DFT results

| Crystal | Symmetry | System | expt. | Method | Remark | Result |
|---|---|---|---|---|---|---|
| Ga₂InO₆Sc | Cm | - | - | GGA-PBE | doubtful | hole effective mass (harmonic mean over directions) 1.208 m₀ |
| CuO₂Sn | P4mm | isolated sheet, 1 layer | - | LDA | - | formation energy from the elements -0.87 eV atom⁻¹ |
| CoCuGe₂(100) | Pmn2₁ | 7.0 Å film | - | PET-OMat-S (machine-learned potential) | - | surface energy per unit area 1.28 J m-2 |
| Al₂AsP(010) | Cm | 17.9 Å film | - | PET-OMAD-S (machine-learned potential) | - | surface energy per unit area 0.89 J m-2 |
| SZn | Imm2 | point defect P_S, under +0.75% of biaxial strain in the (110) plane, 6.25% P | - | GGA-PBEsol | - | cell parameter a 3.768 angstrom; b 3.818 angstrom; c-axis length 5.399 angstrom; average bond length at the dopant site (4 nearest neighbors) 2.292 angstrom; relative variation of the volume per atom -0.019 % |
| Al₂AsSb | Cm | neutral point defect Va_Sb (site 1 of 2), 32-atom cell | - | HSE | - | total spin moment per cell 1 Bohr magnetons; maximum local spin moment 0.130 Bohr magnetons |
| AlGa₃In₂N₆ | Cm | point defect Ge_In (site 2 of 2), 1 in 6 | - | PBEsol+D3(BJ) | doubtful: it includes the strain energy of another functional's geometry | energy of substitution 0.20 eV |
| Chevrel-phase LaMo₆S₈ | - | - | a = 9.12, c = 11.48 Å (rhombohedral, hexagonal axes) | r²SCAN | - | cell parameter a 9.201 angstrom; c-axis length 11.55 angstrom |
| AuHf₂ | I4/mmm | - | - | PW91 | - | electronic density of states near the Fermi level (within about 0.2 eV) 0.360 states/eV per atom; average electron speed at the Fermi level 4.940 10⁵ m/s |
| GeSi₅Ta₃ | C2 | neutral point defect Va_Ta (10-fold site), 27-atom cell, from the pure elements | - | rev-vdW-DF2 | doubtful: it includes the strain energy of another functional's geometry | formation energy E_f 3.01 eV |
| C₂SiTa(101̄0) | P6₃mc | 13.9 Å film | - | vdW-DF-cx | - | electronic density of states near the Fermi level (within about 0.2 eV) 0.247 states/eV per atom |
| NiSi₂Ti | Pmmm | point defect Ta_Ti, under +1.5% of biaxial strain in the (010) plane ({110} on the underlying tetragonal axes), 25% Ta | - | GGA-PBEsol | - | cell parameter a 3.547 angstrom; b 3.728 angstrom; c-axis length 3.838 angstrom; average bond length at the dopant site (12 nearest neighbors) 2.658 angstrom; relative variation of the volume per atom 1.003 % |
| O₄SiTi(100) | Cmmm | 9.4 Å film | - | PBEsol+U | doubtful: it includes the strain energy of another functional's geometry | surface energy per unit area 1.16 J m-2 |
| CrB-type BNi(001) | - | 7.5 Å film | - | GGA-PBE | - | surface energy per unit area 2.50 J m-2 |
| PtTe | R3̄m | neutral point defect Va_Pt, under -1% of biaxial strain in the (0001) plane, 28-atom cell, Te-rich | - | PET-OMAD-S (machine-learned potential) | - | formation energy E_f 1.04 eV |
| MoSe₄W | Pmmn | isolated sheet, 1 layer | - | PBE0@PBE | - | electron affinity 3.02 eV |
| InN₂Sc | I4₁/amd | - | - | WC | - | calculated minimum vertical band gap 1.785 eV |
| AlCo₂Fe | P4/mmm | - | - | LDA | doubtful: the average over energy may be far from the value at the Fermi level itself, and can even change the other way | electronic density of states near the Fermi level (within about 0.4 eV) 0.703 states/eV per atom; electron spin polarization in an energy window around E_F -19.85 % |
| BaHfO₆SrZr | Pmmm | - | - | PET-MAD-S 1.6 (machine-learned potential) | - | highest Γ-point phonon frequency of the simulation cell 810.9 cm⁻¹ |
| Sc2AlN3 | C2/m | (100) surface, 13.8 Å film | - | GGA-PBEsol | - | IP 4.11 eV |
| CoNi | Pmmn | - | CoNi (alloy, Fm-3m): saturation moment per atom 1.235 μB (magnetic induction) | GGA-PBEsol | - | net magnetic moment μ 1.19 μB per atom |
| CoNiGeSi | P21/m | - | - | PET-OMat-S (machine-learned potential) | - | volume per atom 12.8 Å3/atom |
| CoFe₂Ni(110) | Pmmm | 4.1 Å film | - | GGA-PBEsol | doubtful: it includes the strain energy of another functional's geometry | surface energy per unit area 2.68 J m-2 |
| AlAs₃BGa(112̄0) | P3m1 | 5.8 Å film | - | revPBE | doubtful: it includes the strain energy of another functional's geometry | surface energy per unit area 0.34 J m-2 |